| Formula | Space group | System | Functional | Calculated band gap [eV] | experiment |
|---|---|---|---|---|---|
| HfSSe | P-3m1, #164 | 2D slab, 2 layers | LDA (VWN) | 0.51 | - |
| ordered PtGe0.5Si0.5 | Pmc21, #26 | (010)-oriented surface, 12.2 Å film | DFT-PBE | 0.00 | - |
| ordered CoGe0.5Si0.5 | P21, #4 | (001)-oriented surface, 13.7 Å film | DFT-PBEsol | 0.00 | - |
| ordered InP0.5As0.5 | P3m1, #156 | - | WC | 0.00 | - |
| rhombohedral lanthanum oxyfluoride | - | (11-20)-oriented surface, 4.0 Å film | DFT-PBEsol | 3.72 | - |
| barium lead germanide (BaPbGe2) | C2/m, #12 | - | DFT-PBE | 0.00 | - |
| WNbS2Te2 | Pm, #6 | - | HSE06+D3(BJ) | 0.00 | - |
| MoWS3Te | - | 2D slab | HSE06@PBE | 2.14 | - |
| FeSi-type AlPt | - | (001)-oriented surface, 9.7 Å film | DFT-PBEsol | 0.00 | bulk AlPt (cubic chiral B20 (FeSi type), P213): band gap = 0 eV (metallic, no gap) |
| LiNbO3-type zinc metastannate | - | - | DFT-PBE | 1.31 | band gap = 3.4 eV |
| InAlN2 | - | (11-20) film, about 8 Å thick (on the ordered crystal's own axes) | hybrid DFT (HSE06) | 2.14 | - |
| strontium arsenide (Sr3As4) | Fdd2, #43 | (010)-oriented surface, 4.4 Å film | HSE06@PBE | 1.67 | - |
| rubidium gold sulfide (RbAuS) | - | thin (100)-oriented layer, about 10 Å thick | hybrid DFT (HSE06) | 2.91 | - |
| cadmium chloride | R-3m, #166 | 2D slab, 3 layers | HSE06@PBE | 4.94 | bulk CdCl2 (R-3m): band gap = 6.4 eV (single crystal, near-normal-incidence reflectance) |
| Cs2HF | R-3m, #166 | - | HSE06@PBE | 4.34 | - |
| rutile titanium dioxide | P42/mnm, #136 | (100)-oriented surface, 6.9 Å film | HSEsol | 3.71 | bulk TiO2 (rutile, P42/mnm): band gap = 3.05 eV (approximate) |
| ordered Sb2Se1.5Te1.5 | C2/m, #12 | 2D slab, 2 layers | HSE06+D3(BJ) | 0.67 | bulk Sb2Se1.5Te1.5 (alloy): optical gap = 0.09 eV (optical properties) |
| LuNbO4 | P2/c | (001) surface, 10.4 Å film | r²SCAN+rVV10 | 3.77 | - |
| AgAl3 intermetallic | - | thin (010)-oriented layer, about 12 Å thick ({110} on the underlying cubic axes), with Cu for the outermost Ag | r²SCAN+rVV10 | 0.00 | - |
| defect chalcopyrite cadmium gallium selenide | - | - | HSE06@PBE | 2.27 | band gap = 2.32 eV (defect chalcopyrite, direct, unpolarized optical absorption) |
| Mg6SiGe2 | Immm, #71 | - | HSEsol | 0.51 | - |
| yttrium scandium indium nitride (YSc3InN5) | I4mm, #107 | (110)-oriented surface, 4.6 Å film | DFT-PBEsol | 0.84 | - |
| ThNiIn | P-62m | (10-10) surface, 12.5 Å film | r²SCAN+rVV10 | 0.00 | - |
| zirconium molybdenum sulfide (ZrMoS4) | Pmmn, #59 | - | DFT (LDA) | 0.00 | - |
| lithium lutetium bismuth sulfide (Li2LuBiS4) | C2/m, #12 | - | HSE06@PBE | 2.61 | - |
| B2 FeCo | Pm-3m, #221 | (110)-oriented surface, 11.9 Å film | WC | 0.00 | bulk FeCo (phase not stated): band gap = 0 eV (metallic, no gap) |
| Hf2SnSiO8 | I-4m2 | - | HSE06@PBE | 5.13 | - |
| BiSbSTe2 | R3m | sheet, 1 layer | PBE+D3(BJ) | 0.86 | - |
| SbPbAsO6 | P312, #149 | (11-20)-oriented surface, 10.4 Å film | HSE06@PBE | 4.04 | - |
| titanium molybdenum tungsten sulfide (Ti2MoWS8) | Pm, #6 | - | DFT-PBEsol | 0.00 | - |
| CaCl2 | Fm-3m | (111) surface, 7.6 Å film | HSE06@PBE | 6.47 | bulk CaCl2 (Pnnm): band gap = 10.5 eV (single crystal, XPS and quantum yield) |
| gallium arsenide | - | thin (110)-oriented layer, about 10 Å thick, with Sb for the outermost As | HSE06@PBE | 0.90 | - |